First-principles data

DFT-r2SCAN run on trigonal SrGa2H2 (space group P-3m1) finished: mass density = 4.849 g cm⁻³, cell length a = 4.378 Å, length of lattice vector c = 4.726 Å, mean bond length between the Sr site and its 6 nearest neighbours = 2.580 Å; vs experimental value: a = 4.393, c = 4.699 Å